formula; space group; theory; result; experiment
omega-tantalum; P6/mmm, No. 191; PET-OMat-S (machine-learned potential); "Voigt–Reuss–Hill shear modulus 38.05 GPa; modulus of elasticity (Hill average) 106.8 GPa; C11 296.8 GPa; C12 168.5 GPa; C13 68.90 GPa; C33 472.3 GPa"; "Ta (bcc, Im-3m): shear modulus 69.2 GPa; Ta (phase not stated): Young's modulus 189 GPa (93 K)"
antifluorite magnesium germanide; -; DFT-PBEsol; "Voigt–Reuss–Hill shear modulus 43.61 GPa; modulus of elasticity (Hill average) 102.7 GPa; C11 112.2 GPa; C12 23.53 GPa; C44 43.13 GPa; polycrystalline Poisson's ratio ν (Hill average) 0.178"; shear modulus 46.9 GPa (single crystal, isotropic average of measured single-crystal elastic constants), C11 117.9 GPa (sound velocities), C12 23 GPa (single crystal, 298 K, adiabatic), C44 46.5 GPa (sound velocities)